Computed values

- Rb$_3$TaS$_4$ in I-43m, no. 217: AM05 average volume per atom 33.4 Å^3/atom
- Mn$_2$Ru$_5$RhGa$_4$ in Cm, no. 8, +3% biaxial strain in the (010) plane: GGA-PBEsol (remark: not the ground state) average volume per atom 13.6 Å^3/atom
- C$_{18}$H$_{10}$Cl$_2$O$_2$S$_2$ in P-1, no. 2: PET-MAD-S 1.6+D3(BJ) (machine-learned potential) average volume per atom 11.1 Å^3/atom; vs experimental value: volume = 11.20 Å³/atom (130 K, diffraction)
- BaCu$_4$Se$_3$ in Cmcm, no. 63, -1.5% biaxial strain in the (100) plane: GGA-PBEsol average volume per atom 19.0 Å^3/atom